## Mg₂ZnO₃ (P3̄m1, no. 164), -3.6% uniaxial strain along [0001]
DFT (PBE) results
remark: without LO-TO splitting
top optical phonon: 610 cm-1

## PbGe₂SiO₈ (Cmmm, no. 65), on the lattice of SnGe2SiO8
DFT (PBEsol) results
remark: without LO-TO splitting
top optical phonon: 864 cm-1

## MgSnSe2 (P4mm)
rev-vdW-DF2 results
remark: without LO-TO splitting
top optical phonon: 282 cm-1

## Pt₂Si₃ (P6₃/mmc, no. 194)
r2SCAN meta-GGA results
remark: without LO-TO splitting
top optical phonon: 348 cm-1

## Ti2CN (P4/mmm), at 4 GPa
GFN1-xTB (tight binding) results
remark: without LO-TO splitting
top optical phonon: 520 cm-1

## CdGaGeH (P3m1)
PET-OMat-S (machine-learned potential) results
remark: without LO-TO splitting
top optical phonon: 1297 cm-1

## PtGe (P2₁3, no. 198)
PET-OMat-S (machine-learned potential) results
remark: without LO-TO splitting
top optical phonon: 171 cm-1

## TaV₂Si₃C₆ (P3m1, no. 156)
PET-MAD-S 1.6 (machine-learned potential) results
remark: without LO-TO splitting
top optical phonon: 860 cm-1

## CaScGaC₂ (P4̄m2, no. 115)
DFT (PBEsol) results
remark: without LO-TO splitting
top optical phonon: 488 cm-1

## A-La₂O₃
DFT (PBEsol) results
remark: without LO-TO splitting
top optical phonon: 439 cm-1
lab value: highest zone-centre phonon 408 cm⁻¹ (single crystal, Raman spectroscopy)

## AuScAg2 (Fm-3m), on the lattice of AuScZn2
DFT (PBEsol) results
remark: without LO-TO splitting
top optical phonon: 267 cm-1

## ScGaAl₂N₄ (P3m1, no. 156)
PET-MAD-S 1.6 (machine-learned potential) results
remark: without LO-TO splitting
top optical phonon: 804 cm-1